{"formula": "perovskite samarium scandium oxide", "xc": "r2SCAN meta-GGA", "remark": "of the electrons alone, at long wavelengths", "refractive index (RI)": 2.11, "double refraction": 0.0572, "measured": "SmScO3 (Pnma): refractive index = 2.07 (film, ellipsometry at 400 nm)"}
{"formula": "GaP (gallium(III) phosphide)", "xc": "RPBE", "frequency of the q = 0 transverse optical mode [cm⁻¹]": 336, "measured": "zone-centre TO phonon = 367 cm⁻¹ (zincblende, Raman)"}
{"formula": "FeV2O4", "sg": "Fd-3m", "xc": "vdW-DF3-opt2", "second-order elastic constant C33 [GPa]": 236, "second-order elastic constant C44 [GPa]": 52.0, "second-order elastic constant C66 [GPa]": 52.0}
{"formula": "hexagonal Pd2Ge", "sg": "P-62m", "case": "on the r2SCAN structure", "xc": "RPA", "ΔH_f [eV atom⁻¹]": -0.56}